Computed values

| compound | experimental value | functional | remark | result |
|---|---|---|---|---|
| hexagonal Zr3Al3C5(0001) with a cubic gold(111) overlayer | - | r²SCAN+rVV10 | - | work of separation 2.96 J/m²; shortest distance across 2.46 Å; contact potential 2.49 eV |
| SrSn0.5Hf0.5O3/calcium zirconate heterojunction grown on SrZr0.25Sn0.75O3(001) | - | a dielectric-dependent hybrid + SOC | this method failed a lab check: barrier for electrons | electron barrier from the first layer into the second -0.453 eV |
| trigonal BaMg2Bi2(0001) with a tetragonal Cu2ZnSiTe4(001) overlayer | - | r²SCAN+rVV10 | - | work of separation 0.785 J/m²; shortest distance across 2.61 Å; interface dipole 0.299 eV |
| cubic germanium(111) with a cubic barium selenide (100) overlayer | - | r²SCAN+rVV10 | - | work of separation 0.757 J/m²; shortest distance across 2.58 Å; interface dipole -1.89 eV |
| rhombohedral alumina(01-12) with an orthorhombic barium chloride (001) overlayer | - | r²SCAN+rVV10 | - | work of separation 0.692 J/m²; shortest distance across 2.42 Å; interface dipole -0.298 eV |
| molybdenum diselenide/hafnium nitride bromide heterobilayer | - | r²SCAN+rVV10 | - | binding energy 15.3 meV/Å²; spacing 3.57 Å; interface dipole 0.0771 eV |
| orthorhombic antimony trisulfide (100)/rhombohedral cesium oxide (0001) junction | - | r²SCAN+rVV10 with HSE06 band edges | - | valence offset (film less substrate) -1.31 eV; conduction offset (film less substrate) -1.79 eV |
| Bi2Te2Se/MoTeS heterobilayer | - | r²SCAN+rVV10 with HSE06 band edges | this method failed a lab check: barrier for holes | hole barrier from the lower sheet into the upper -0.535 eV |
| silver(111)–rutile-structured tin dioxide (100) interface | - | r²SCAN+rVV10 | - | spacing 1.98 Å |
| tetragonal barium peroxide (110) with a tetragonal Ag2BaGeS4(100) overlayer | - | r²SCAN+rVV10 | - | work of separation 0.277 J/m²; shortest distance across 3.30 Å; interface dipole 0.660 eV |
| lanthanum oxybromide/platinum diselenide heterobilayer | - | r²SCAN+rVV10 | - | binding energy 11.5 meV/Å²; spacing 3.52 Å; interface dipole -0.104 eV |
| orthorhombic ruthenium diarsenide (101) with a tetragonal titanium aluminide (001) overlayer | - | r²SCAN+rVV10 | - | shortest distance across 2.50 Å; interface dipole 0.195 eV |
| orthorhombic Zn2PN3(100)/monoclinic tantalum oxynitride (100) junction | - | r²SCAN+rVV10 with HSE06 band edges | - | valence offset (film less substrate) -0.0435 eV; conduction offset (film less substrate) 1.09 eV |
| bismuth(0001)–zirconia(100) (polar orthorhombic hafnia type) interface | - | r²SCAN+rVV10 with HSE06 band edges | - | electron barrier 1.65 eV |
| B2 YRh | formation enthalpy = -152 kJ/mol | r²SCAN | - | formation energy -0.87 eV/atom |
| I4/mmm In(001) on P4/mmm Sr2Nb5O9(001) | - | r²SCAN+rVV10 | - | work of separation 0.890 J/m²; shortest distance across 3.30 Å; contact potential 2.31 eV |